formula & symmetry & system & functional & remark & result & experimental value \\
\hline
cesium chromium sulfide (CsCrS$_2$) & R-3m, #166 & - & LDA & - & magnetic moment 0.8 μ_B/atom & - \\
ordered Zr$_{0.5}$Ti$_{0.5}$N(11-20) surface & R-3m, #166 & 4.6 Å thin film & LDA & - & mean nearest-neighbour (NN) spacing 2.088 Å; film thickness measured between the outermost atomic centers 2.997 Å; shortest interatomic distance 2.009 Å & - \\
ordered Mg$_{0.5}$Zn$_{0.5}$O(010) surface & Cm, #8 & 6.5 Å thin film & GGA-PBEsol & - & electron affinity (EA) 3.6 eV & - \\
face-centered cubic technetium & - & - & GGA-PBE & - & a 3.868 Å & - \\
Ge (germanium) & P-3m1, #164 & point defect H$_{\mathrm{i}}^{×}$, 36-atom host supercell, chemical potentials taken from the elemental phases & GGA-PBEsol & doubtful & defect formation energy 1.2 eV & - \\
Ti-Mo-Al compound Ti$_2$MoAl & Fm-3m, #225 & - & PET-OMAD-S (machine-learned potential) & - & volume per atom 15 Å3/atom & - \\
Fe-Co-Ni compound Fe$_2$CoNi & P4/mmm, #123 & (110) face, 5.1 Å thin film & GGA-PBE & doubtful: it includes the strain energy of another functional's geometry & surface energy σ 2.5 J/m² & - \\
ordered Ga$_2$Sn$_{0.5}$Si$_{0.5}$O$_5$ & Amm2, #38 & - & GGA-PBEsol & - & a 9.842 Å; cell length b 3.637 Å; unit-cell parameter c 9.825 Å & - \\
InGaZnO$_4$ (indium gallium zinc oxide) & R3m, #160 & (11-20) face, 8.2 Å thin film & r²SCAN & - & IP 6.2 eV & - \\
NiAl2 & P-3m1 & neutral H interstitial, 27-atom cell & GGA-PBEsol & - & density of states within about 0.4 eV of the Fermi energy 0.409 states/eV per atom & - \\
cristobalite-type germanium oxide & P4$_1$2$_1$2, #92 & point defect Sb$_{\mathrm{Ge}}$, substitution level 1/8 & mBJ & doubtful & computed widest band gap in the vicinity of the Fermi level 2.107 eV & undoped GeO2 (rutile, P42/mnm): band gap = 4.68 eV \\
Sc-Nb-Ga compound ScNbGa$_2$ & P4/mmm, #123 & - & MACE-MPA-0 (machine-learned potential) & - & volume per atom 17 Å3/atom & - \\
Ti2Ni2GeSi & Pmn21 & (100) surface, 3.7 Å film & optB88-vdW & - & density of states within about 0.2 eV of the Fermi energy 0.884 states/eV per atom & - \\
As$_2$Se$_3$ (arsenic(III) selenide) & C2/m, #12 & atomically thin sheet, 3L & RPBE+D3 & - & IP 5.0 eV & - \\
titanium iridium oxide (TiIrO$_4$) & Cmmm, #65 & point defect V$_{\mathrm{Ti}}^{×}$, 24-atom host supercell, chemical potentials taken from the elemental phases & PW91 & doubtful: it includes the strain energy of another functional's geometry & defect formation energy 9.5 eV & - \\
CaF$_2$ (calcium difluoride) & Fm-3m, #225 & - & HSE06@PBE & - & computed band gap 9.4 eV & band gap = 12.6 eV \\
Ge$_5$CP$_6$ & - & atomically thin sheet & GGA-PBEsol & doubtful & IP 5.7 eV & - \\
SbNbS$_4$ & P2/m, #10 & atomically thin sheet, 1-layer-thick film & PBE+D3(BJ) & - & mean nearest-neighbour (NN) spacing 2.496 Å; vertical height h between the lowest and highest atoms 2.922 Å; a 3.562 Å; cell length b 6.489 Å & - \\
AlTaO$_4$ (aluminium tantalate) & Cmc2$_1$, #36 & - & LAK & - & computed band gap 3.9 eV & - \\
Cd-Pb compound CdPb & P-6m2, #187 & (11-20) face, 6.8 Å thin film & GGA-PBEsol & doubtful & density of states within about 0.2 eV of the Fermi energy 0.348 states/eV per atom & - \\
TlBS$_3$(010) surface & P2$_1$/c, #14 & 11.8 Å thin film & PET-OMat-S (machine-learned potential) & - & surface energy σ 0.0 J/m² & - \\
BiSeI (bismuth selenide iodide) & Pnma, #62 & (010) face, 8.4 Å thin film & RPBE & - & electron affinity (EA) 4.1 eV & BiSeI (Pnma): electron affinity = 4.1 eV (film, UPS ionisation energy minus the measured optical gap) \\
ruthenium iridium nickel silicide (RuIr$_2$NiSi$_8$) & Cmmm, #65 & point defect Ga$_{\mathrm{Ir}}$, substitution level 1/4 & rev-vdW-DF2 & - & density of states within about 0.4 eV of the Fermi energy 0.292 states/eV per atom & - \\
In2Ga2AlP2As3 & Cm & - & PBE0 & - & computed band gap 2.1 eV & - \\